First-principles data

## ordered Mg0.5Hg0.5S (#12), using the MgHgSe2 cell parameters
B3LYP results
computed band-gap energy: 2.85 eV

## Ge2N2O (#36)
OFR2 results
computed band-gap energy: 2.74 eV

## gamma-CuTi-type AgTi
AM05 results
computed band-gap energy: 0.00 eV

## InGaAsP (P-4m2), -1.5% uniaxial strain along [001]
HSE06 hybrid DFT results
computed band-gap energy: 1.23 eV

## ordered W0.5Mo0.5Se2 (#8), pressurized to 2 GPa
r2SCAN+D3(BJ) results
computed band-gap energy: 0.93 eV
lab value: W0.5Mo0.5Se2 (monolayer, P63/mmc): optical gap 1.63 eV (monolayer, 12 K, photoluminescence)

## MgZrZn (P4/nmm)
HSEsol results
computed band-gap energy: 0.00 eV

## Ag4AsCuGa (#123)
HSE06 hybrid DFT results
remark: doubtful: it relaxed to a cell whose proportions differ from the given one's by over 8%
computed band-gap energy: 0.00 eV

## Y6AlGaCN (F-43m)
WC results
computed band-gap energy: 0.00 eV

## Ta3Pd2 (I4/mmm), -1% biaxial strain in the (001) plane
DFT (PBEsol) results
computed band-gap energy: 0.00 eV

## MoNb2V (#225)
HSE06 hybrid DFT results
computed band-gap energy: 0.00 eV

## La2MgY (#99)
r2SCAN meta-GGA results
computed band-gap energy: 0.00 eV

## Al2MoVN4 (P3m1)
HSE06 hybrid DFT results
computed band-gap energy: 0.00 eV

## Mo2SbSn3 (#42)
HSEsol results
computed band-gap energy: 0.00 eV

## CuPtY2 (#225), using the Y2PtAg cell parameters
HSE06 hybrid DFT results
computed band-gap energy: 0.00 eV

## TlAsF6 (R-3m), on the lattice of TlSbF6
GW (G0W0 from PBEsol) results
computed band-gap energy: 9.08 eV

## AlNiTa4 (#97), using the Zr4NiAl cell parameters
HSE06 hybrid DFT results
computed band-gap energy: 0.00 eV